Calculated properties

[DFT-PBEsol] Ni₅Ag₄ (I4/mmm, no. 139): mean density of states in a window of roughly ±0.2 eV centred on E_F = 1.340 states/eV per atom, spin polarisation near the Fermi level = -65.50 %, maximum local spin moment = 0.392 μB
[PBEsol+DMFT] Mn4FeCo3 (Pmmm): calculated bandgap energy = 0.00 eV
[DFT-r2SCAN] C6H18Cr2N12 (R-3), at 1 GPa: electron band mass = 3.47 m_0
[LDA (VWN)] WSb₂ (Pnnm, no. 58): mean density of states in a window of roughly ±0.2 eV centred on E_F = 0.860 states/eV per atom
[DFT-PBEsol] UPt₄Sn (F4̄3m, no. 216) (remark: doubtful): mean density of states in a window of roughly ±0.2 eV centred on E_F = 1.601 states/eV per atom, maximum local spin moment = 1.893 μB
[PET-OMat-S (machine-learned potential)] ReNiSn (F4̄3m, no. 216): V/N = 17.3 A^3/atom
[DFT-r2SCAN] ordered MgZr₀.₅Ti₀.₅O₃ (R3, no. 146), +3% (112̄0) biaxial strain: calculated smallest direct gap = 4.059 eV
[DFT (LDA)] ZnGeSe (P3m1, no. 156): formation enthalpy = -0.01 eV/atom
[r2SCAN+D4] In₄Al₂N₃As₃ (P3m1, no. 156), external pressure of 3 GPa: mean density of states in a window of roughly ±0.4 eV centred on E_F = 0.100 states/eV per atom
[DFT-r2SCAN] BaAu₂SiS₃Se (C2, no. 5), C2 ordered phase, 50% dissimilar pairs: V/N = 25.5 A^3/atom
[BLYP] RhAu₅ (C2/m, no. 12): mean density of states in a window of roughly ±0.2 eV centred on E_F = 0.651 states/eV per atom
[DFT-PBEsol] post-perovskite CaPtO₃: V/N = 11.3 A^3/atom [observed: volume 11.40 Å³/atom (diffraction)]
[BEEF-vdW] W₃ZrS₈ (P6̄m2, no. 187), with the lattice vectors of W₃VS₈: mean density of states in a window of roughly ±0.4 eV centred on E_F = 0.148 states/eV per atom
[DFT-PBEsol] HgPb4S5 (R-3m): electron band mass = 0.17 m_0
[DFT-PBEsol] PuIn3 (P4/mmm) (remark: not the ground state): lattice parameter along the a axis = 4.574 Å, c-axis length = 4.588 Å, calculated density = 10.18 g cm⁻³, mean distance to the closest neighbouring atom = 3.234 Å [observed: PuIn3 (partially ordered AuCu3 type, Pm-3m): density 9.9 g/cm³ (X-ray)]
[DFT-PBEsol] hexagonal ZrRuAs: calculated bandgap energy = 0.00 eV [observed: band gap 0 eV (Fe2P type, a metal, no gap)]
[WC] Ru₇Rh (P6̄m2, no. 187): V/N = 13.5 A^3/atom
[DFT-r2SCAN] Sc6AlGaO2 (Fmmm), -1.5% uniaxial strain along [010], other dimensions held: mean density of states in a window of roughly ±0.2 eV centred on E_F = 0.517 states/eV per atom, E_strain = 2.801 meV atom⁻¹, uniaxial stress (tension positive) = -3.643 GPa
[DFT-HSE06] Sr₃GeO (Pnma, no. 62), uniaxial [010] strain of +2.4%, laterally clamped (remark: doubtful: the k-mesh, or the interpolation on it, may be too coarse): calculated smallest direct gap = 0.783 eV
[MACE-MPA-0 (machine-learned potential)] CrAgTe₄ (P2/m, no. 10): shear modulus (VRH average) = 13.62 GPa, modulus of elasticity (Hill average) = 34.66 GPa, frequency of the highest optical mode at Γ in the computed cell = 203.3 1/cm, ν_H = 0.272, aggregate compressional wave velocity V_P = 2.600 km/s, polycrystalline shear wave velocity = 1.454 km/s
[DFT-HSE06] Ta₅Ti₃ (Im3̄m, no. 229), with the lattice vectors of Ta₅W₃: mean density of states in a window of roughly ±0.2 eV centred on E_F = 1.440 states/eV per atom
[DFT-r2SCAN] RbKInSb (P6̄m2, no. 187): formation enthalpy = -0.32 eV/atom
[DFT-r2SCAN] ZnTaNi₂ (P4/mmm, no. 123): calculated density = 11.79 g cm⁻³, mean distance to the closest neighbouring atom = 2.534 Å, lattice parameter along the a axis = 2.752 Å, c-axis length = 6.766 Å, average nearest-neighbor distance at the 8-coordinate Zn site = 2.488 Å
[DFT-PBEsol] ordered Hf₀.₇₅Zr₀.₂₅Sb₀.₅As₀.₅ (P3̄m1, no. 164), -1.5% (101̄0) biaxial strain (remark: doubtful: the average over energy may be far from the value at the Fermi level itself, and can even change the other way): mean density of states in a window of roughly ±0.4 eV centred on E_F = 0.271 states/eV per atom
[PET-OMat-S (machine-learned potential)] Y₂Ni₆AlTl₃ (C2/m, no. 12): V/N = 17.4 A^3/atom
[DFT-PBEsol] eta-AuSn4 (Ccce), +3% shear strain between [010] and [001]: mean density of states in a window of roughly ±0.2 eV centred on E_F = 0.445 states/eV per atom, τ = 0.156 GPa
[DFT-PBEsol] MnLi₂SiTe₄ (I4̄2m, no. 121), with the lattice vectors of MgLi₂SiTe₄: mean distance to the closest neighbouring atom = 2.613 Å, average nearest-neighbor distance at the 4-coordinate Mn site = 2.734 Å
[DFT-r2SCAN] RuCu (Pm3̄m, no. 221): calculated bandgap energy = 0.00 eV
[DFT-r2SCAN] Cd3Be2S5 (Imm2), on the lattice of Cd3Be2Se5: shear modulus (VRH average) = 22.81 GPa, modulus of elasticity (Hill average) = 56.59 GPa, ν_H = 0.240, aggregate compressional wave velocity V_P = 4.290 km/s, polycrystalline shear wave velocity = 2.508 km/s
[DFT-HSE06] CrGaB2O6 (R-3), spins up-up-down: net magnetization = 0.10 μB/atom
[PET-MAD-S 1.6 (machine-learned potential)] CrFeH (Pmma), +0.75% biaxial strain in the (100) plane: V/N = 7.8 A^3/atom
[DFT-HSE06] SnSiO4 (P312), +3% biaxial strain in the (0001) plane: calculated smallest direct gap = 3.843 eV